Computed values

[r²SCAN+SOC] Cs2SnGeI6 (Fm-3m): r2SCAN gap with SOC = 0.07 eV; vs lab value: Cs2SnGeI6 (alloy, R3m): band gap 1.5 eV (film, optical absorption)